According to HSE, Zn2CdS2Se [I-4m2] (at the lattice parameters of MgZn2S2Se) has a calculated band gap of 2.59 eV.

At the PBEsol+D3 level, GaB5P6 [P31m] shows a calculated band gap of 0.81 eV.

At the r²SCAN level, ordered TiSi0.5Ge1.5 [P3m1] shows a calculated band gap of 0.37 eV.

At the PBEsol+D3 level, BiIn4 [P-3m1] shows a calculated band gap of 0.00 eV.

According to DD-PBE0, CuSr2O2Br [R-3m] has a calculated band gap of 5.02 eV.

According to r2SCAN+D3(BJ), pyrite-type SiN2 (ε_[110] = +1%, uniaxial) has a calculated band gap of 5.70 eV.

According to DFT-LDA, ZnRh2Ru [P4/mmm] has a calculated band gap of 0.00 eV.

At the AM05 level, SrCaAl [P4/nmm] shows a calculated band gap of 0.00 eV.

Experimentally, HfS2 (P-3m1) has a band gap of 1.9 eV. At the HSE06+D3(BJ) level, 1T-HfS2 shows a calculated band gap of 1.84 eV.

Measurements on Mg0.5Zn0.5O (alloy, P63mc) find a band gap of 4.5 eV (film). At the HLE16 level, ordered Mg0.5Zn0.5O [P-4m2] (5 GPa) shows a calculated band gap of 4.13 eV.

According to HISS, VSi2 [P6222] (at the lattice parameters of HfSi2) has a calculated band gap of 0.00 eV.

According to rVV10, Sr2CaBr6 [R-3m] has a calculated band gap of 3.90 eV.

According to HSE, Mn2AlSi [I4mm] has a calculated band gap of 0.00 eV.

According to HSE, SnTi3 [Pm-3m] (ε_[111] = +0.5%, uniaxial) has a calculated band gap of 0.00 eV.

According to RS-DDH+SOC, PbCa2Br6 [C2/m] (under biaxial strain of +2.4% in the (001) plane, other dimensions fixed) has a calculated band gap of 4.64 eV.

According to HSE, Bi2PtNiLa2 [P-4m2] has a calculated band gap of 0.37 eV.

Measurements on Ag (Fm-3m) find a band gap of 0 eV (a metal, no gap). At the MN12-SX level, 4H-Ag [P63/mmc] shows a calculated band gap of 0.00 eV.

According to HSE, Al4As3Bi [Amm2] has a calculated band gap of 0.87 eV.

At the MS-B86bl level, RbOsF6 [R-3m] shows a calculated band gap of 1.67 eV.

According to DD-RSH-CAM, CdGeTeO6 [P312] has a calculated band gap of 5.49 eV.

According to r²SCAN, ordered HgS0.25Se0.75 [R-3m] has a calculated band gap of 0.00 eV.

Experimentally, Nb3LiO8 (P21/c) has a band gap of 3.76 eV (powder, diffuse reflectance). According to rev-vdW-DF2, Nb3LiO8 [C2/c] has a calculated band gap of 2.89 eV.

According to HSE, Sr2CsO6I [R-3] has a calculated band gap of 4.38 eV.

At the HSE12 level, HfScMg [P3m1] shows a calculated band gap of 0.00 eV.